Simulation summary

Experiment gives CdS0.6Te0.4 (alloy) an optical gap of 1.54 eV (film, direct allowed transition, Tauc plot). With revPBE0, we obtain for tetragonal ordered CdS0.6Te0.4 [I-4m2] (-2.25% uniaxial strain along [001], other dimensions held) a calculated band gap of 2.2 eV.
With r2SCAN meta-GGA, we obtain for Hg2Cd2Se3Te [P-4m2] an energy of formation of -0.5 eV per atom.
Calculations on monoclinic Sr2Ca2Zn2Bi3As [Cm] with PET-OMat-S (machine-learned potential) yield a volume of 30 Å³ per atom.
Calculations on monoclinic Ta2Ti2CN3 [Pm] (on the lattice of Ta2W2CN3) with PBEsol+DMFT yield a calculated band gap of 0.0 eV.
With r2SCAN meta-GGA, we obtain for TiPtGe [P-6m2] a density of 11.38 g/cm³, a mean distance to the nearest neighbour of 2.613 Å, a lattice constant a of 4.304 Å, a lattice constant c of 2.871 Å and a mean distance from the Pt site to its 3 nearest neighbours of 2.485 Å.
With DFT (PBEsol), we obtain for tetragonal TiNbO4 [I-4m2] a volume of 12 Å³ per atom.
With r2SCAN+rVV10, we obtain for TiCuAl4 [Amm2] an energy of formation of -0.3 eV per atom.
When InGaO3 (P63/mmc) is measured, a = 3.31, c = 12.039 Å (diffraction). With r2SCAN meta-GGA, we obtain for hexagonal InGaO3 [P63/mmc] a lattice constant a of 3.321 Å, a lattice constant c of 12.04 Å, a density of 6.713 g/cm³, a mean distance to the nearest neighbour of 1.988 Å, a shortest distance from In to its first shell of neighbours of 2.188 Å and a longest distance from In to its first shell of neighbours of 2.188 Å.
Calculations on SrMgAuGe2 [I-4m2] with r2SCAN meta-GGA yield a density of states within about 0.4 eV of the Fermi level of 0.225 states/eV per atom and a highest zone-centre vibration of the computed cell of 268.4 cm⁻¹.
Calculations on orthorhombic W3S8O [Cmmm] (at 2 GPa) with MACE-MPA-0 (machine-learned potential) yield a lowest optical phonon at the zone centre (negative if imaginary) of -520.3 cm⁻¹.
In the lab, unstrained GaTe (monoclinic, C2/m) shows a highest zone-centre phonon of 283.8 cm⁻¹ (angle-resolved polarized Raman). With optPBE-vdW, we obtain for rock-salt GaTe [Fm-3m] (+1.5% biaxial strain in the (001) plane) (remark: without LO-TO splitting) a top optical phonon of 90 cm⁻¹.
Calculations on monoclinic CsAlTe2 [C2/c] with DFT-LDA yield a volume of 38 Å³ per atom.
With AM05, we obtain for tetragonal IrNiGe [P4/nmm] an energy of formation of -0.2 eV per atom.
With HSE06 hybrid DFT, we obtain for Ta3Rh5 [Amm2] (remark: doubtful: the average over energy may be far from the value at the Fermi level itself, and can even change the other way) a density of states within about 0.2 eV of the Fermi level of 0.552 states/eV per atom.
Calculations on orthorhombic Sc2Cd [Cmcm] (on the lattice of Sc2Zn) with DFT-LDA yield a density of states within about 0.2 eV of the Fermi level of 1.160 states/eV per atom.
With vdW-DF-C09, we obtain for MgAg2SiS4 [I-42m] a volume of 22 Å³ per atom.
With PET-OMAD-S+D3(BJ) (machine-learned potential), we obtain for cubic Cs2LiAlCl6 [Fm-3m] (+1.5% biaxial strain in the (111) plane) a lowest optical phonon at the zone centre (negative if imaginary) of 60.36 cm⁻¹.
Calculations on Mg3ZnSe4 [R-3m] with r2SCAN meta-GGA yield a hole mass (harmonic mean over directions) of 0.612 m_e.
Calculations on ZrTiSe2Te2 [P3m1] with HSE06 hybrid DFT (remark: doubtful: it includes the strain energy of another functional's geometry) yield an energy of formation of -1.2 eV per atom.
Calculations on tetragonal Ag5Y [P4/mmm] with MACE-MPA-0 (machine-learned potential) yield an energy of formation of -0.1 eV per atom.
Calculations on AgCuMgSnTe4 [I-4] with DFT (PBEsol) yield a volume of 31 Å³ per atom.
With SevenNet-l3i5 (machine-learned potential), we obtain for MgCdZn2O4 [R3m] (remark: without LO-TO splitting) a top optical phonon of 576 cm⁻¹.
With HISS, we obtain for monoclinic YTiN2 [C2/m] a volume of 11 Å³ per atom.
Calculations on tetragonal ordered Sn0.5Ge0.5S2 [P-42c] with DFT (PBEsol) yield an elastic constant C33 of 39.36 GPa, an elastic constant C44 of 21.38 GPa, a Poisson's ratio (Hill average) of 0.311, a longitudinal speed of sound in a polycrystal of 3.305 km/s, a transverse speed of sound in a polycrystal of 1.731 km/s and an elastic Debye temperature of 197.8 K.